Simulation summary

r2SCAN meta-GGA gives rhombohedral bismuth scandate (#160) an optical permittivity ε_opt of 4.79, a lowest optical phonon frequency at Γ of 155 1/cm, a highest optical phonon frequency for q → 0 including the nonanalytic term of 671 1/cm and an average frequency of the IR-active modes of 237 1/cm.

G0W0 with spin-orbit coupling predicts that triclinic Ca2CrN3 (#2) has a theoretical VBM–CBM gap of 1.74 eV.

r2SCAN meta-GGA predicts that SmVO4 (P21/c) has a compression modulus of 117 GPa. In experiments on SmVO4 (I41/amd), the bulk modulus is 129 GPa (powder, high-pressure X-ray diffraction in methanol-ethanol-water).

r2SCAN, harmonic gives orthorhombic MgZrGe (#62) (element: Ge) a r2SCAN rms vibrational amplitude of Ge per Cartesian direction at 298 K of 0.076 Å.

DFT (PBEsol) gives orthorhombic NbBe (#63) a temperature coefficient of the phonon-limited resistivity at 300 K of 0.39 % per K.

r2SCAN+rVV10 predicts that monoclinic metavanadic acid (#5) has a D_calc of 3.26 g/cm^3, an energy relative to competing phases of 78 meV atom⁻¹ and an E_coh per atom of 5.16 eV atom⁻¹.

r2SCAN+D4 gives monoclinic Nb2O4(TeO3) (#5) a volume of 13.3 Å^3/atom.

r2SCAN+rVV10 with independent particles and HSE06's gap, where absorption reaches 1 per μm predicts that tetragonal BaO2 (I4/mmm) (remark: 1.53 eV above the gap) has an absorption onset (α = 1 μm⁻¹) of 5.35 eV.

PET-OMat, anharmonic (SCPH), static frequency at 300 K (on a structure that the potential relaxed and DFT didn't) gives trigonal CsRbNa2O4 (#164) (temperature: 300) a static frequency of the lowest Γ-point optical phonon at 300 K from SCPH with a machine-learned potential of 46 1/cm.

Boltzmann equation in r2SCAN predicts that orthorhombic K2ZnO2 (#72) (temperature: 300) has a r²SCAN-calculated mean κ_ph at 300 K of 1.57 W m⁻¹ K⁻¹.

DFT (PBEsol) predicts that tetragonal ZrCdIn2 (#123) has a theoretical VBM–CBM gap of 0.00 eV.

r2SCAN+rVV10 gives hexagonal Lu2GeC (#194) a D_calc of 9.64 g/cm^3, an energy relative to competing phases of 77 meV atom⁻¹, an E_coh per atom of 5.92 eV atom⁻¹ and a total density of states (TDOS) at E_F of 0.16 per eV per atom.

r2SCAN+rVV10 predicts that demicheleite-(Br) (bismuth sulfobromide) has a binding energy E_b between chains of 327 meV/Å and an interchain E_b (no vdW correction) of 169 meV/Å.

r2SCAN+rVV10 gives monoclinic barium metaniobate (#12) a formation energy from the elements of -3.06 eV atom⁻¹.

HSE06 hybrid DFT gives CsMgAlF6 (Imma) a theoretical VBM–CBM gap of 9.26 eV.

r2SCAN meta-GGA predicts that cubic YbPt4Ge12 (#204) has a D_calc of 9.39 g/cm^3, an E_coh per atom of 4.53 eV atom⁻¹ and a total density of states (TDOS) at E_F of 0.504 per eV per atom.

r2SCAN meta-GGA gives orthorhombic Y2CuSi3 (#44) a D_calc of 4.82 g/cm^3, an E_coh per atom of 5.13 eV atom⁻¹ and a total density of states (TDOS) at E_F of 0.331 per eV per atom.

Boltzmann equation in PET-MAD, on a structure that the potential relaxed and DFT didn't predicts that monoclinic TiPN3 (#15) (temperature: 300, grain: 20) has an orientationally averaged κ_ph at T = 300 K from the BTE with MLIP force constants of 17.66 W m⁻¹ K⁻¹, a largest principal value of the lattice thermal conductivity tensor at 300 K (machine learning interatomic potential, phonon BTE) of 20.94 W m⁻¹ K⁻¹, a lattice thermal conductivity along the least conductive direction at 300 K (BTE, machine-learned potential) of 13.91 W m⁻¹ K⁻¹, a ratio of maximum to minimum directional lattice thermal conductivity at 300 K from the Boltzmann transport equation with a machine learning interatomic potential of 1.51, an orientation-averaged phonon thermal conductivity at 300 K excluding phonon-isotope scattering (BTE with MLIP force constants) of 17.76 W m⁻¹ K⁻¹ and a mean frequency-normalised phonon linewidth at 300 K from MLIP-based Boltzmann transport of 1.1 %.

r2SCAN meta-GGA gives orthorhombic LaBi3S6 (#31) an optical permittivity ε_opt of 10.54.

HSE06 hybrid DFT gives monoclinic NaSeO2F (#9) a theoretical minimum vertical gap between the valence and conduction bands of 4.02 eV.

a calculation of effective masses (r2SCAN on HSE06's structure, without spin-orbit coupling) predicts that orthorhombic Ga3SbP2 (#44) has a direction-averaged hole mass of 0.25 m₀, an electron density-of-states effective mass of 1.32 m₀, a smallest principal value of the conduction-band effective mass tensor of 0.15 m₀, a maximum directional electron effective mass of 0.40 m₀, a CB to CB+1 separation ΔE at the CBM k-point of 1.01 eV and a hole density-of-states effective mass of 0.71 m₀.

r2SCAN+rVV10, averaged at 300 K predicts that Ge2(OH)Br (Cm) has a direction-averaged hole mass of 0.18 m₀.

r2SCAN, from the Fermi surface predicts that Y3Ni2 (R-3) has a direction-averaged plasma frequency of 1.69 eV.

r2SCAN meta-GGA predicts that rhombohedral YZn2Ga6P8 (#166) has a volume of 20.2 Å^3/atom.